DFT results

With DFT-LDA, we obtain for ZrSi5N8 [I-4] (under biaxial strain of +1.5% in the (001) plane) a volume per atom of 10.4 Å³ per atom.
Calculations on Co3IrSiGe [Pm] with GGA-PBE yield a density of states within about 0.4 eV of the Fermi energy of 0.897 states/eV per atom, a spin polarization near the Fermi level of -18.87 % and a largest local magnetic moment (spin contribution) of 0.945 Bohr magnetons.
With PET-OMat-S (machine-learned potential), we obtain for HfTiNbN3 [Imm2] a volume per atom of 10.9 Å³ per atom.
With GGA-PBEsol, we obtain for NiCu3Al4 [P4/mmm] (under biaxial strain of +1.5% in the (110) plane, other dimensions fixed) a density of states within about 0.2 eV of the Fermi energy of 0.248 states/eV per atom, an E_strain of 5.410 meV/atom and a mean biaxial stress (tension positive) of 4.571 GPa.
Calculations on ScTiAl2O6 [P-3m1] with PET-OMat-S (machine-learned potential) (remark: without LO-TO splitting) yield a highest optical phonon frequency at Γ of 796 cm⁻¹.
Experiment gives WMoS2Se2 (alloy, P63/mmc) an optical gap of 1.74 eV (nanostructure, UV-Vis absorbance). With HSE06 hybrid DFT, we obtain for WMoS2Se2 [P3m1] (under biaxial strain of -4.5% in the (0001) plane) a calculated smallest valence-to-conduction band gap at the same k-point of 2.165 eV.
Calculations on PbB2VO6 [R-3] with MACE-MPA-0 (machine-learned potential) yield a volume per atom of 11.6 Å³ per atom.
As measured, ZrO2 (tetragonal, P42/nmc) has a refractive index of 2.05 (film, visible region, approximate). As measured, unstrained ZrO2 (tetragonal, P42/nmc) has an electronic permittivity of 4.9 (average over directions). With GGA-PBEsol, we obtain for t-zirconia ([100] axis strained by +2%, remaining dimensions unchanged) a minimum optical phonon frequency ω_min at the Γ point (imaginary modes negative) of 49.68 cm⁻¹, a relative permittivity εr (electronic contribution, averaged over directions) of 5.599 and a zero-frequency electronic refractive index (directional average) of 2.366.
With optB88-vdW, we obtain for BaSrZr2O6 [P4/mmm] (under biaxial strain of +3% in the (001) plane, other dimensions fixed) a calculated band gap of 3.01 eV.
Calculations on NaLiSbNbS6 [R3] with MACE-MPA-0 (machine-learned potential) yield a stiffness matrix element C44 of 5.30 GPa, a Hill-averaged Poisson ratio of 0.316, a vL (polycrystal) of 3.689 km s⁻¹, a transverse wave speed cT in a polycrystalline solid of 1.913 km s⁻¹ and an elastic Debye temperature θD of 219.3 K.
With GGA-PBEsol, we obtain for Cs2InAlH6 [Fm-3m] (remark: doubtful: the gap is so narrow that the bands may be inverted) a CBM effective mass of 0.51 m0.
With GGA-PBEsol, we obtain for Sr2TiNbO6 [P4/mmm] (under biaxial strain of +3% in the (001) plane) a density of states within about 0.2 eV of the Fermi energy of 0.225 states/eV per atom, an E_strain of 25.81 meV/atom and a mean biaxial stress (tension positive) of 10.34 GPa.